Computed values

With r²SCAN, we obtain for Mg$_2$Pd$_2$Al (space group #71) (+0.5% [001] uniaxial strain) a largest Al–ligand distance in the first coordination shell of 2.460 Å and an average transverse strain of -0.104 %. With PBEsol+DMFT, we obtain for full-Heusler VMn$_2$Si (under 7.5 GPa) a largest local d moment surviving at long times in the paramagnet of 0.320 Bohr magnetons, a maximum equal-time d-shell moment of 1.864 Bohr magnetons and a quasiparticle mass enhancement 1/Z of 1.415. With PET-OMat-S (machine-learned potential), we obtain for HfTa$_2$N (space group #129) (under 4 GPa) a lowest optical-branch frequency at the BZ center (negative for an imaginary mode) of 74.67 cm^-1. Measurements on GaTe (C2/m) find a volume of 29.94 Å³/atom (diffraction). With DFT-LDA, we obtain for GaTe (gallium telluride) (space group #8) a V/N of 29.2 Å³/atom. Calculations on SrNiSnN (space group #129) with GGA-PBEsol yield an intrinsic resistivity at 300 K of 40.1 μΩ-cm. Calculations on Pb$_2$SnI$_6$ (space group #12) with DFT-LDA yield a V/N of 39.0 Å³/atom. With r2SCAN+D3(BJ), we obtain for MgGa2Te4 (space group R-3m) a m$_e$* of 0.10 m_e. Calculations on MgYPdRh (space group F-43m) (on the lattice of MgYPdAu) with M06-SX (remark: doubtful: the average over energy may be far from the value at the Fermi level itself, and can even change the other way) yield an electronic density of states near the Fermi level (within about 0.2 eV) of 0.334 states/eV per atom.